First-principles data

[r2SCAN+U+rVV10] WMo₂O₆ (space group P4₂/mnm, No. 136), (110) facet: E_vac − E_VBM = 5.23 eV
[r2SCAN+rVV10] SrCu (space group P6₃/mmc, No. 194): magnetic moment per atom = 0.00 μB per atom
[r2SCAN] Mg₂ZrIr₃ (space group P3̄m1, No. 164), (0001) facet: surface formation energy = 2.21 J m-2
[r2SCAN0] Sr₁₆SnSi₇O₃₂ (space group P1, No. 1): ΔE_f = -3.21 eV atom⁻¹
[r2SCAN] Nd₂Ga₂Te (space group R3̄m, No. 166), (011̄5) facet: workfunction = 3.59 eV
[r2SCAN] D022 vanadium trialuminide, non-spin-polarized: ΔE_f = -0.34 eV atom⁻¹; vs experimental value: VAl3 (I4/mmm): formation enthalpy = -111 kJ/mol (at 298 K, by calorimetry)
[r2SCAN+rVV10] Cu2BeSnTe4 (space group I-4): bulk modulus B = 57 GPa
[r2SCAN] PdV2O6 (space group P-1): modulus of rigidity = 41 GPa, E = 103 GPa
[r2SCAN] MgV₂Ru₃ (space group P3̄m1, No. 164): density = 8.74 g cm⁻³, energy above the convex hull of competing phases = 32 meV per atom, cohesive energy per atom = 5.32 eV atom⁻¹, electronic density of states at the Fermi level N(E_F) = 0.20 per eV per atom
[r2SCANh] In₁₂V₃ReO₂₈ (space group Imm2, No. 44) (remark: the magnetic order is undecided): site magnetic moment (max.) = 0.58 μB, μ_0M_s = 0.04 T, FM stabilisation energy against the most favourable competing order = 11 meV per magnetic atom
[the study of a defect (r2SCAN+rVV10, along one configuration coordinate)] Zn₅Te₄Se (space group P3m1, No. 156), thallium on the zinc site: full width at half height of the defect luminescence band at 300 K = 0.31 eV, HR factor of the defect = 14.7
[r2SCAN] Be (beryllium) (space group P6₃/mmc, No. 194), (101̄0) facet: surface formation energy = 1.97 J m-2; vs experimental value: Be (hcp, P63/mmc): mean surface energy = 1 J/m²
[r2SCAN+rVV10] Pb₁₅SbSe₁₆ (space group Im3̄m, No. 229): magnetic moment per atom = 0.00 μB per atom
[HSE06] chalcopyrite silver gallium selenide (space group I4̄2d, No. 122): valence band complexity factor N_v*K* from HSE06 = 1.1, HSE06 hole effective mass along the lightest direction = 0.39 m₀, m_h* in the heaviest direction (HSE06) = 0.77 m₀, smallest HSE06-calculated vertical energy distance from the hole band to the next band near the VB edge = 0.14 eV, assured HSE06 complexity factor for holes = 1.1, assured hole DOS mass m_dh calculated with the HSE06 hybrid functional = 0.62 m₀
[r2SCAN] SrAl₃Si (space group I4mm, No. 107): average volume per atom = 21.2 A^3/atom
[G0W0 from r2SCAN] C (carbon) (space group Fd3̄m, No. 227), start: r²SCAN: minimum direct gap from r²SCAN-based G₀W₀ = 7.60 eV, difference between the direct and fundamental band gaps (G0W0 from r2SCAN) = 1.84 eV; vs experimental value: smallest direct gap = 7.3 eV (diamond, 298 K)